Crystal, Space group, System, Method, Remark, Calculated lowest direct band-gap energy E_dir [eV], expt.
S2Se4Sn3, "C2/m, no. 12", -, PBE+D3(BJ), -, 0.960, -
Be3O3SeZn, "Pm, no. 6", -, HSE06@PBE, -, 1.289, -
CaF2, Fm-3m, -, hybrid DFT (HSE06), -, 9.697, "smallest direct gap 11.7 eV (fluorite, single crystal, Γ15-Γ1 interband transition, above exciton peak, reflection spectra)"
ordered MoS1.5Se0.5, "P3m1, no. 156", +1.5% uniaxial strain along [1-100], rev-vdW-DF2, -, 1.176, -
C2Cs2Pt, "P-3m1, no. 164", -, GW (G₀W₀@PBEsol), -, 1.736, -
ordered GeS0.5Se0.5, "Pmc21, no. 26", -, GW (G₀W₀@PBE), -, 1.438, "GeS0.5Se0.5 (alloy, Pnma): smallest direct gap 1.38 eV (polarised absorption and photoreflectance)"
argutite (germanium dioxide), -, at 5 GPa, PBE+D3, -, 0.975, "GeO2 (rutile, P42/mnm) at ambient pressure: band gap 4.68 eV (10 K, optical absorption)"
Al6As3P2Sb, "Cm, no. 8", on the lattice of Ga6P2As3Sb, hybrid DFT (HSE06), -, 1.785, -
HfO9Si3Sr, "P-6c2, no. 188", on the lattice of BaHfSi3O9, BLYP, -, 4.609, -
ordered Zr0.5Hf0.25Ti0.25O2, "P1, no. 1", -, hybrid DFT (HSE06), -, 4.629, -
BaO6PbZr2, "Pmm2, no. 25", -1% uniaxial strain along [010], HSE06@PBE, "doubtful: the k-points may have missed a band edge, or a crossing of bands", 5.348, -
Lu2S4Zn, "Fd-3m, no. 227", -, PBEsol+D3(BJ), -, 0.375, "Lu2S4Zn (olivine type, Pnma): band gap 3.7 eV"
tetragonal silver iodide, "P4/nmm, no. 129", -, r2SCAN+D3(BJ), -, 1.771, AgI (P63mc): band gap 2.8 eV
paraelectric lithium niobate, "R-3c, no. 167", -, DFT (PBEsol), -, 2.654, "LiNbO3 (R3c): smallest direct gap 3.8 eV (single crystal, optical absorption)"
LaNbO4 (lanthanum niobate), "P-4m2, no. 115", -, DFT (PBE), -, 1.969, "LaNbO4 (C2/c): optical gap 4.35 eV (from a fit that allows for excitons, at an unstated temperature, by diffuse reflectance, on a powder)"
TiSiO4 (titanium orthosilicate), "Cmmm, no. 65", "+1.6% biaxial strain in the (001) plane, other dimensions held", hybrid DFT (HSE06), -, 2.654, -